Computed values

crystal, space group, system, functional, remark, result, measured
Fe5Mn2Pt, Imm2, -, PBEsol+DMFT, not the ground state, largest paramagnetic-state d-shell local moment at long times 0.954 μB; highest instantaneous on-site magnetic moment of the d electrons 2.065 μB; quasiparticle mass enhancement 1/Z 1.708, -
rhombohedral sulfur, -, -, rev-vdW-DF2, -, atomic volume 22.6 Å³/atom, volume 24.10 Å³/atom (diffraction)
C7H3ClN2O2, P-1, -, r2SCAN+D3(BJ), -, unit-cell parameter a 7.103 angstrom; unit cell dimension b 7.481 angstrom; lattice parameter c 7.687 angstrom; ρ_calc 1.661 g/cm³; mean NN distance 1.223 angstrom; d_min(N–first shell) 1.156 angstrom, "a = 7.226, b = 7.761, c = 7.797 Å (single crystal, 294 K, single-crystal X-ray diffraction, on the paper's own axes)"
rokühnite (Cl2FeH4O2), -, +3% [001] uniaxial strain, r2SCAN meta-GGA, "doubtful: the cells may be in different spin or electronic states, so their differences needn't come from the stated change", E_strain -8.212 meV per atom; longitudinal stress in uniaxial tension (+) or compression (−) 0.372 GPa, -
lanthanum scandate (LaScO3), P2/c, constrained to the LaLuO3 lattice, HSE06 hybrid DFT, -, electron band mass 1.29 mₑ, -
In2Pu, Cmmm, under biaxial strain of +2.25% in the (100) plane, GGA-PBEsol, not the ground state, distance from Pu to its farthest first-shell neighbor 3.409 angstrom; perpendicular strain ε_⊥ along the (100) normal -1.740 %, -
AuPd5Sn6, P-3m1, -, r2SCAN meta-GGA, -, mean density of states in a window of roughly ±0.4 eV centred on E_F 0.386 states/eV per atom, -
Ca3GeO5, P-43m, -, r2SCAN meta-GGA, -, calculated E_g^dir 3.160 eV, -